DFT results

crystal; symmetry; case; functional; result; lab value
Fe₄MnN₅; I-4; -; r²SCAN; "shear modulus G 56 GPa; Young's modulus (Y) 150 GPa"; -
RbPO₃; Immm; (110)-oriented surface; r²SCAN; valence band maximum below the vacuum level 6.79 eV; -
V₂AlO₄; C2/m; -; r²SCAN+U; mean atomic volume 10.1 Å³ per atom; V2AlO4 (Fd-3m): volume = 9.82 Å³/atom (diffraction)
TaSnGaO₆; P4₂nm; -; r²SCAN+rVV10; "ρ 7.69 g/cm³; decomposition energy (negative if stable) 34 meV atom⁻¹; cohesive energy 6.00 eV per atom"; -